| crystal | space group | case | functional | theoretical smallest direct gap [eV] | measured |
|---|---|---|---|---|---|
| Cs2AgInCl6 | Fm-3m | on the lattice of Cs2AgInBr6 | PBE+D3(BJ) | 1.216 | - |
| In4Se3S | P3m1, No. 156 | - | HSE06@PBE | 1.077 | - |
| Rb2BrI | P4/mmm, No. 123 | - | r2SCAN | 4.572 | - |
| cubic perovskite PbTiO3 | - | - | HSE06 | 2.666 | - |
| γ-P3N5 | Imm2, No. 44 | +2.4% (001) biaxial strain, out-of-plane dimension fixed | PBE0@PBE | 4.905 | - |
| rock-salt SrSe | Fm-3m, No. 225 | - | HSE06@PBE | 3.787 | smallest direct gap 4.47 eV (NaCl type, single crystal, 2 K, direct gap at X point) |
| BaCaTi2O6 | I-42m, No. 121 | lattice fixed to that of SrCaTi2O6 | revPBE | 2.224 | - |
| WMoSe4 | Pmma, No. 51 | under biaxial strain of +1% in the (001) plane | PBE+D3(BJ) | 1.107 | unstrained WMoSe4 (alloy, P63/mmc): smallest direct gap 1.56 eV (optical absorption at room temperature) |